We ran r2SCAN meta-GGA on Ba5Zr2O9 (P2/c) and found that its bulk modulus is 90 GPa, its shear modulus is 31 GPa and its Young's modulus is 83 GPa.
We ran r2SCAN meta-GGA on KTa(PO4)2 (C2/c) and found that its bulk modulus is 30 GPa, its shear modulus is 24 GPa and its Young's modulus is 56 GPa.
When Y5GaAl2Si7 (P-6m2) is calculated with r2SCAN meta-GGA, the bulk modulus is 88 GPa, the shear modulus is 35 GPa and the Young's modulus is 92 GPa.
When Nb4C3S (P3m1) is calculated with r2SCAN meta-GGA, the bulk modulus is 253 GPa, the shear modulus is 152 GPa and the Young's modulus is 381 GPa.
We ran r2SCAN+rVV10 on O3-LiCoO2 and found that its bulk modulus is 169 GPa, its shear modulus is 106 GPa and its Young's modulus is 263 GPa. Measurements on it find a bulk modulus of 149 GPa (powder, high-pressure X-ray diffraction), a shear modulus of 80 GPa (pulse-echo ultrasound) and a Young's modulus of 191 GPa (nanoindentation).
We ran r2SCAN meta-GGA on MgPd2Sn (Fm-3m) and found that its bulk modulus is 127 GPa, its shear modulus is 40 GPa and its Young's modulus is 109 GPa.
We ran r2SCAN meta-GGA on hexagonal ZrP and found that its bulk modulus is 142 GPa, its shear modulus is 86 GPa and its Young's modulus is 215 GPa.
We ran r2SCAN meta-GGA on HfTiC2 (R-3m) and found that its bulk modulus is 250 GPa, its shear modulus is 189 GPa and its Young's modulus is 452 GPa.